rocksalt MgO, [001] axis strained uniaxially by +1%
functional: GGA-PBEsol
volume: 9.4 Å³/atom
experimental value: unstrained MgO (Fm-3m): volume 9.33 Å³/atom (298 K, diffraction)

Pb4MgS3Se2 in I4mm
functional: r²SCAN
volume: 26.4 Å³/atom

Ag2HgPbSe2Te2 in Fmm2
functional: vdW-DF3-opt1
volume: 31.3 Å³/atom

B2NP in P-4m2, under 4 GPa pressure
functional: vdW-DF3-opt2
volume: 8.6 Å³/atom

MgPb2SnSe4 in C2/m
functional: r²SCAN
volume: 26.8 Å³/atom

SnGe2SeTe2 in Cm
functional: HSE
volume: 27.8 Å³/atom

intermetallic W5TiAl2 in P-4m2
functional: optB88-vdW
volume: 15.6 Å³/atom

GeSi5 in I-4m2
functional: PET-OMat-S (machine-learned potential)
volume: 20.9 Å³/atom

intermetallic Mg2RhAl3 in R-3m
functional: SevenNet-l3i5 (machine-learned potential)
volume: 17.0 Å³/atom

intermetallic Pd5Cd in P2/m
functional: OFR2
volume: 15.2 Å³/atom

Ta2V2W3 in R-3m
functional: HSE
volume: 15.6 Å³/atom

intermetallic NiCu4 in I4/m, +2.4% isotropic strain within the (001) plane
functional: r²SCAN
volume: 11.3 Å³/atom

ScSbSe in P4/nmm, [001] axis strained uniaxially by +4.5%
functional: GGA-PBEsol
volume: 24.0 Å³/atom

Rb2K3AgO2Te in Pmm2
functional: GGA-PBEsol
volume: 30.8 Å³/atom

wurtzite ZnTe, under 1 GPa pressure
functional: LDA
volume: 26.2 Å³/atom
experimental value: ZnTe (P63mc) at ambient pressure: volume 27.59 Å³/atom (diffraction)

Li2TlPBr6 in R-3
functional: GGA-PBEsol
volume: 28.8 Å³/atom

AuCl (gold chloride) in I41/amd, +3% isotropic strain within the (001) plane
functional: MACE-MPA-0 (machine-learned potential)
volume: 30.3 Å³/atom

Zn2Si2PAs3 in C2, +3% biaxial strain in the (001) plane
functional: LDA
volume: 20.8 Å³/atom

MgGeN2 in I-42d
functional: SG4
volume: 11.7 Å³/atom

Sn4O in Pm-3m
functional: HSE
volume: 23.1 Å³/atom

In2B4As3Sb3 in P3m1
functional: GGA-PBEsol
volume: 20.1 Å³/atom

CaNi2P2 (calcium nickel phosphide) in I4/mmm
functional: r²SCAN
volume: 14.1 Å³/atom

intermetallic InAu2Bi in Pm, under 4 GPa pressure
functional: HSE
remark: doubtful: it relaxed to a cell whose proportions differ from the given one's by over 8%
volume: 21.9 Å³/atom

RaSrS2 in R-3m
functional: PET-MAD-S 1.6+D3(BJ) (machine-learned potential)
volume: 30.9 Å³/atom